r²SCAN predicts that LiAg2Ga3O6 (C2/m) (remark: without LO-TO splitting) has a highest zone-center phonon frequency of 690 cm⁻¹.

r²SCAN predicts that Ti2P2TeSe (Imm2) (on the lattice of Zr2P2TeSe) (remark: without LO-TO splitting) has a highest zone-center phonon frequency of 435 cm⁻¹.

r²SCAN predicts that InAl₃Sb₄ (#156) (remark: without LO-TO splitting) has a highest zone-center phonon frequency of 325 cm⁻¹.

GGA-PBEsol gives ScInN₂ (#25) (remark: without LO-TO splitting) a highest zone-center phonon frequency of 600 cm⁻¹.

PET-OMAD-S (machine-learned potential) gives CaCdZnS3 (Cm) (remark: without LO-TO splitting) a highest zone-center phonon frequency of 309 cm⁻¹.

rVV10 gives HfVSe₂Te₂ (#187) (remark: without LO-TO splitting) a highest zone-center phonon frequency of 272 cm⁻¹.

GGA-PBEsol gives V₄GaGe (#123) (remark: without LO-TO splitting) a highest zone-center phonon frequency of 333 cm⁻¹.

r²SCAN+rVV10 predicts that GeSH₂ (#8) (remark: doubtful: it relaxed to a cell whose proportions differ from the given one's by over 8%; without LO-TO splitting) has a highest zone-center phonon frequency of 4366 cm⁻¹.

r²SCAN gives TiIrCoAl (#216) (at p = 4 GPa) (remark: without LO-TO splitting) a highest zone-center phonon frequency of 340 cm⁻¹.

GGA-PBEsol gives SrCaS2O8 (R-3) (remark: without LO-TO splitting) a highest zone-center phonon frequency of 1154 cm⁻¹.

HSE gives Ca₂ZnAuN (#123) (remark: without LO-TO splitting) a highest zone-center phonon frequency of 557 cm⁻¹.

PET-MAD-S 1.6 (machine-learned potential) gives TiRu2Ge (Fm-3m) (+1.8% shear strain between [110] and [001]) (remark: without LO-TO splitting) a highest zone-center phonon frequency of 237 cm⁻¹.

HSE gives In₂GaAsBi₂ (#119) (constrained to the In₂GaAsSb₂ lattice) (remark: without LO-TO splitting) a highest zone-center phonon frequency of 215 cm⁻¹.

HSE predicts that Nb₄Mo₃Pt (#47) ((001) biaxial strain, ε∥ = +4.5%, ε⊥ = 0) (remark: without LO-TO splitting) has a highest zone-center phonon frequency of 233 cm⁻¹.

r²SCAN predicts that TaPd₂Al (#123) ((001) biaxial strain, ε = +2%) (remark: without LO-TO splitting) has a highest zone-center phonon frequency of 290 cm⁻¹.

r²SCAN gives Rb₂Ag₂SeTe (#187) (remark: without LO-TO splitting) a highest zone-center phonon frequency of 155 cm⁻¹.

GGA-PBEsol gives CdHgSeTe (#160) ((0001) biaxial strain, ε = +2%) (remark: without LO-TO splitting) a highest zone-center phonon frequency of 166 cm⁻¹.

r²SCAN gives Cd₃Zn₃SeTe₅ (#156) (remark: without LO-TO splitting) a highest zone-center phonon frequency of 218 cm⁻¹.

HSE06+D3(BJ) gives InGaBi₂S₂ (#8) (+2.25% [001]/[010] shear strain) (remark: without LO-TO splitting) a highest zone-center phonon frequency of 297 cm⁻¹.

MACE-MPA-0 (machine-learned potential) gives BaCaHf₂O₆ (#44) (remark: without LO-TO splitting) a highest zone-center phonon frequency of 764 cm⁻¹.

GGA-PBEsol predicts that SnGe₄Se₄Te (#160) (remark: without LO-TO splitting) has a highest zone-center phonon frequency of 188 cm⁻¹.

GGA-PBEsol gives BaPtTlSn2 (Imm2) (remark: without LO-TO splitting) a highest zone-center phonon frequency of 175 cm⁻¹.

r²SCAN predicts that BaMgAsBr (#129) ((110) biaxial strain, ε = +2%) (remark: without LO-TO splitting) has a highest zone-center phonon frequency of 264 cm⁻¹.

MACE-MPA-0 (machine-learned potential) gives Si₄GeSn₃ (#25) (remark: without LO-TO splitting) a highest zone-center phonon frequency of 376 cm⁻¹.

CHGNet 0.3.0 (machine-learned potential) predicts that L12 TiPd₃ (uniaxial [111] strain of +3%) (remark: without LO-TO splitting) has a highest zone-center phonon frequency of 163 cm⁻¹.

GGA-PBEsol gives CuO (P42/mmc) (-2.4% uniaxial strain along [100]) (remark: without LO-TO splitting) a highest zone-center phonon frequency of 538 cm⁻¹. Experiment gives unstrained CuO (monoclinic (tenorite), C2/c) a highest zone-centre phonon of 625 cm⁻¹ (powder, 300 K, Raman spectroscopy).

PBEsol+D3(BJ) predicts that BSeF (#38) (remark: without LO-TO splitting) has a highest zone-center phonon frequency of 1318 cm⁻¹.

r²SCAN predicts that MnF3 (Pm-3m) (remark: without LO-TO splitting) has a highest zone-center phonon frequency of 540 cm⁻¹.

GGA-PBEsol predicts that SrBi₂O₆ (#162) (remark: without LO-TO splitting) has a highest zone-center phonon frequency of 559 cm⁻¹.

GGA-PBEsol gives Ce2O2Te (P-3m1) (remark: without LO-TO splitting) a highest zone-center phonon frequency of 351 cm⁻¹.

GGA-PBEsol predicts that Sc2ZrAgCu2Al3 (Amm2) (remark: without LO-TO splitting) has a highest zone-center phonon frequency of 325 cm⁻¹.

GGA-PBEsol predicts that Sc₂ZnSnO₆ (#146) (uniaxial [0001] strain of +2%) (remark: without LO-TO splitting) has a highest zone-center phonon frequency of 629 cm⁻¹.